Calculated properties

| Formula | Space group | System | Method | Remark | Result | measured |
|---|---|---|---|---|---|---|
| YBr3 | R-3, #148 | - | MACE-MPA-0+D3(BJ) (machine-learned potential) | - | bulk modulus 12 GPa | - |
| NbWSe2Te2 | P3m1, #156 | +1% biaxial strain in (0001), no Poisson relaxation | vdW-DF-cx | doubtful: the average over energy may be far from the value at the Fermi level itself, and can even change the other way | density of states within about 0.4 eV of the Fermi level 0.459 states/eV per atom | - |
| CaMg3La2Pt4 | C222, #21 | - | r2SCAN meta-GGA | - | formation energy -0.9 eV per atom | - |
| Zr4Cu4Si3Ge | Pm, #6 | - | WC | doubtful: it includes the strain energy of another functional's geometry | formation energy -0.7 eV per atom | - |
| Pd2PtNi3 | R-3m, #166 | - | EAM (force field) | - | bulk modulus 187 GPa | - |
| CeYLi4In2 | P4/mmm | - | MACE-MPA-0 (machine-learned potential) | - | formation energy -0.3 eV per atom | - |
| BeZnPb2As4 | I-42m, #121 | - | r2SCAN meta-GGA | - | reflectance at 589 nm 42.43 %; refractive index at 589 nm 3.500; extinction coefficient at 589 nm 2.017; refractive index at 193 nm 1.090; extinction coefficient at 193 nm 2.321 | - |
| Cr2B | I4/mcm | +2% uniaxial strain along [001] | r2SCAN meta-GGA | - | volume 9 Å³ per atom | unstrained Cr2B (I4/mcm): volume = 9.67 Å³/atom (diffraction) |
| Ti10Zn8GaGe | I4/mmm, #139 | - | PET-MAD-S 1.6 (machine-learned potential) | - | bulk modulus 109 GPa | - |
| Mg5Y | Cmmm, #65 | - | HSE06 hybrid DFT | - | computed band gap 0.0 eV | - |
| La2Sc4Sb2S | Cm, #8 | - | BEEF-vdW | - | computed band gap 0.0 eV | - |
| C10H8Br2F2Sb2Pt | P-1, #2 | - | r2SCAN+D3(BJ) | - | formation energy -0.1 eV per atom | - |
| W2Si | P-31m, #162 | +2% (0001) biaxial strain | DFT-LDA | - | density of states within about 0.2 eV of the Fermi level 0.417 states/eV per atom; energy relative to the unstrained cell 5.198 meV/atom; mean in-plane stress, positive in tension 2.297 GPa | - |
| PtMo2Se2Te4 | P-6m2, #187 | - | PET-OMat-S (machine-learned potential) | doubtful: it includes the strain energy of another functional's geometry | formation energy -0.2 eV per atom | - |
| Au3Cd2AsO6 | C2/m, #12 | - | r2SCAN meta-GGA | - | formation energy -0.8 eV per atom | - |
| AlAs | I4/mmm, #139 | - | HSE06 hybrid DFT | doubtful: it includes the strain energy of another functional's geometry | formation energy -0.3 eV per atom | AlAs (cubic, F-43m): formation enthalpy = -116.3 kJ/mol (298 K) |
| Mg2Pt9Ni | P4/mmm, #123 | - | r2SCAN meta-GGA | - | elastic constant C33 307.7 GPa; elastic constant C44 109.5 GPa; Poisson's ratio (Hill average) 0.327; longitudinal speed of sound in a polycrystal 4.418 km/s; transverse speed of sound in a polycrystal 2.239 km/s; elastic Debye temperature 304.2 K | - |
| Hg3Cd5S7Se | P3m1, #156 | - | HSE06 hybrid DFT | - | computed band gap 1.2 eV | - |
| Gd2Co2B3C | P1 | at 3 GPa | DFT (PBEsol) | - | net magnetic moment 1.7 μB per atom | - |
| C20H20F6O4PS12 | P-1, #2 | at a pressure of 1 GPa | r2SCAN+D3(BJ) | - | volume 11 Å³ per atom | C20H20F6O4PS12 (P-1) at ambient pressure: volume = 12.20 Å³/atom (293 K, diffraction) |
| O | P4_2/mnm, #136 | - | vdW-DF-cx | - | computed band gap 0.9 eV | - |
| MgPd5Al2 | I4/mmm, #139 | - | DFT (PBEsol) | - | formation energy -0.8 eV per atom | - |
| Pb4GeS4Se | R3m, #160 | - | HSE06 hybrid DFT | - | formation energy -0.5 eV per atom | - |
| TiRuAl2 | F-43m | - | GLLB-SC | - | computed smallest direct gap 0.996 eV | - |